Simulation summary

formula  symmetry  system  method  remark  mean atomic volume [Å³ per atom]  observed
Mo2RhAl  Pmmm  -  PBEsol  -  14.5  -
CsKPt3Se4  Fmm2  -  HSE06  -  30.1  -
Zn₂SSe  P3m1, No. 156  -  r2SCAN  -  21.1  -
SnGe5S2Te4  Cm  -  PBEsol  -  24.8  -
Rb₂PbGeBr₆  R-3, No. 148  3 GPa  PBEsol  -  31.4  -
double perovskite Ba₂InSbO₆  -  -  SevenNet-0 (machine-learned potential)  -  14.8  -
LiCuInAlSe4  I-4  -  WC  -  23.7  -
MgY₂Cd  P4mm, No. 99  -  AM05  -  26.2  -
Ni₃PdAg  C2/c, No. 15  -  PBEsol  doubtful: it relaxed to a cell whose proportions differ from the given one's by over 8%  12.6  -
wurtzite GaAs  P63mc  -3% biaxial strain in the (11-20) plane  LDA  -  21.1  unstrained GaAs (F-43m): volume 22.59 Å³/atom (diffraction)
Ta₆MoRh  Cmmm, No. 65  -  r2SCAN  -  17.0  -
PdCuAl₂  P4/mmm, No. 123  -  r2SCAN+D3(BJ)-ATM  -  13.5  -
MgCdSeTe  R3m  at 1 GPa  MS0  -  30.0  -
Al₃P₂Sb  I-4m2, No. 119  +2% axial strain in the [001] direction  r2SCAN  -  23.4  -
ZrIrCoAl  F-43m, No. 216  -  HISS  -  15.2  -
HfRuVN₃  Imm2, No. 44  -  r2SCAN  doubtful: a missing or small moment may come from starting with too little spin, or none  10.7  -
YAgTe₂  P-3m1, No. 164  -  SCAN  -  28.4  -
PbCdSn₂S₄  C2/m, No. 12  -  PBEsol  -  23.4  -
Ag2ZrSeTe2  Cmc21  -  HSE06  -  26.5  -
LiCd₂GaS₄  I-42m, No. 121  +3% (001) biaxial strain  HSE06  -  23.2  -
La₆As₃P  Cm, No. 8  +1% axial strain in the [100] direction  PBEsol  -  32.2  -
Cs₄Zn₂SnSi  Amm2, No. 38  -  PBEsol  -  38.8  -
CdVO₃  Cmcm, No. 63  -  PBEsol  -  16.0  CdVO3 (Pnma): volume 13.39 Å³/atom (diffraction)
Rb₂CuAuC₄  Pmmm, No. 47  -  MS2  -  26.2  -
indium(II) sulfide  Pnnm, No. 58  -  PBEsol+D3  doubtful: it relaxed to a cell whose proportions differ from the given one's by over 8%  22.2  volume 23.29 Å³/atom (diffraction)
BeMg₂Zn₂Te₅  R3m, No. 160  -1.2% axial strain in the [1-100] direction  PBEsol  -  28.6  -
VZr₂Se₅S  Cm, No. 8  -  r2SCAN+D3(BJ)  -  23.4  -
Pd2AgZn  Fm-3m  at 12 GPa  r2SCAN  -  14.1  -
Sn₃Se₄Te₂  P-3m1, No. 164  -  rVV10  -  28.8  -
thenardite-type cadmium orthosilicate  -  -  r2SCAN  -  12.5  -
MgZn₄Se₅  I-4m2, No. 119  -  HSE06  -  23.8  -
HfRhCuZn  I-4m2  -  PBEsol  -  14.6  -